Simulation summary

| Compound | Space group | System | Theory | Remark | Result | lab value |
|---|---|---|---|---|---|---|
| Tl5BiTe4 | - | (110) surface slab, about 9 Å thick, orientation given in the ordered crystal's axes, with rubidium in place of the outermost thallium | HSE06 | - | electron affinity (EA) 2.6 eV | - |
| Bi3SbS6 | - | (110) surface slab, thickness: approx. 8 Å, indexing: ordered cell | PBEsol+D3(BJ) | - | ionization potential (IP) 5.2 eV | - |
| Sc8SiAs3Te4 | No. 166 | V_As×, calculated in a cell of 32 atoms | LDA | - | electronic DOS in a window of about ±0.4 eV centered on the Fermi energy 0.479 states/eV per atom | - |
| barium pyrovanadate | No. 12 | (110) slab, thickness t = 6.2 Å | vdW-DF3-opt2 | - | ionization potential (IP) 5.7 eV | - |
| Sc6Sb3AsSe2 | No. 12 | (010) slab, thickness t = 5.9 Å | vdW-DF-cx | - | E_vac − EF 3.6 eV | - |
| Ta4CoP | No. 97 | - | HSE06 | - | electronic DOS in a window of about ±0.4 eV centered on the Fermi energy 0.348 states/eV per atom | - |
| ScCo2NiC | No. 123 | Sc_Ni×, 30-atom supercell, referenced to the pure elements | LDA | doubtful: it includes the strain energy of another functional's geometry | ΔEf -0.1 eV | - |
| Co4Pt4Ni | No. 139 | - | PBEsol | - | electronic DOS in a window of about ±0.4 eV centered on the Fermi energy 1.077 states/eV per atom; near-EF spin polarization -41.59 %; largest atomic spin magnetic moment 1.839 μ_B | - |
| SrCaGa2 | No. 38 | (010) slab, thickness t = 8.5 Å | HSE06 | - | calculated band gap 0.0 eV | - |
| Ba3LaRuZnO8 | No. 38 | - | HSE06 | - | density ρ 6.604 g cm⁻³; average distance from each atom to its closest neighbor 2.149 Å; length of lattice vector a 5.624 Å; b lattice parameter 5.649 Å; c-axis lattice parameter 13.38 Å; average distance between each Ba atom and its closest neighbour 2.688 Å | - |
| Rb2ReI6 | No. 225 | - | PBEsol | not the ground state | cell volume per atom 39 Å³/atom | - |
| YGaF6 | No. 225 | (001) slab, thickness t = 8.1 Å | HISS | - | calculated direct band gap 8.630 eV | - |
| YRh3P | No. 107 | - | r2SCAN+SOC | - | electronic DOS in a window of about ±0.2 eV centered on the Fermi energy 0.485 states/eV per atom | - |
| HfZr4NbN6 | No. 156 | V_Zr× (site 3 of 4), 36-atom supercell, referenced to the pure elements | SevenNet-0 (machine-learned potential) | - | ΔEf 2.3 eV | - |
| LiNi2Si | No. 225 | (110) slab, thickness t = 9.7 Å | optB86b-vdW | doubtful: it includes the strain energy of another functional's geometry | surface energy per unit area 1.5 J m⁻² | - |
| barium monoaluminate | No. 182 | Sc_Al, 1 in every 12 substituted | MACE-MPA-0+D3(BJ) (machine-learned potential) | - | substitutional energy -0.1 eV | - |
| Sc2RuIn | No. 123 | - | PBEsol | - | cell volume per atom 19 Å³/atom | volume = 19.23 Å³/atom (293 K, diffraction) |
| ZnPS3 | - | V_S× (site 2 of 3) in a sheet, calculated in a cell of 30 atoms | HSE06 | doubtful | ionization potential (IP) 7.0 eV | - |
| La3LuO6 | No. 8 | - | MACE-MPA-0 (machine-learned potential) | - | maximum phonon frequency at Γ (simulation cell) 513.5 cm-1 | - |
| La2Ru3Ni | No. 166 | - | PBEsol | - | electronic DOS in a window of about ±0.4 eV centered on the Fermi energy 0.945 states/eV per atom | - |
| Mg2CoSn | P63/mmc | Sb substituting for Sn, 1 in 8 | r2SCAN+SOC | doubtful: it includes the strain energy of another functional's geometry | substitutional energy -0.5 eV | - |
| Nb3V3IrAu | No. 146 | - | PET-OMat-S (machine-learned potential) | - | cell volume per atom 16 Å³/atom | - |
| Zn4Al3 | No. 176 | - | HLE17 | - | electronic DOS in a window of about ±0.4 eV centered on the Fermi energy 0.339 states/eV per atom | - |
| ZrCuSn | P63mc | - | PBEsol | - | K0 119 GPa | - |
| In4GaN5 | No. 44 | (100) slab, thickness t = 5.2 Å | HSE06 | - | calculated band gap 1.4 eV | Ga0.2In0.8N (alloy, P63mc): band gap = 0.98 eV (film, 10 K, photoluminescence) |
| GaAl3B2P6 | C2 | Ge substituting for P (next to 2 Al and 2 B), 1 in 18 | LDA | doubtful: it includes the strain energy of another functional's geometry | substitutional energy 1.7 eV | - |
| NaH4O2I | P-1 | Te substituting for I, 1 in 6 | DD-RSH-CAM | - | calculated HOMO-LUMO energy gap ΔEHL 3.510 eV; total magnetic moment per cell 1 μ_B; largest atomic spin magnetic moment 0.596 μ_B | - |
| ZnTeMoO6 | P21212 | sheet, 2 layers | r2SCAN+D3(BJ) | - | cleavage energy 0.6 J m⁻² | - |
| Rb2WClBr5 | No. 107 | I_Br (site 1 of 2), 1 in every 20 substituted | r²SCAN | - | length of lattice vector a 7.456 Å; c-axis lattice parameter 10.40 Å; average distance from the impurity site to its closest neighbour 2.714 Å; per-atom volume change ΔV/V0 1.491 % | - |
| TiTaNbIr | No. 216 | (110) slab, thickness t = 13.4 Å | HSE06 | - | calculated band gap 0.0 eV | - |
| manganese(II) fluorosulfate | No. 147 | 2D slab, 2-layer stack | r2SCAN+D3(BJ) | - | ionization potential (IP) 6.6 eV | - |
| Ca6AuAg | No. 139 | (100) slab, thickness t = 5.2 Å | PBEsol | - | E_vac − EF 2.7 eV | - |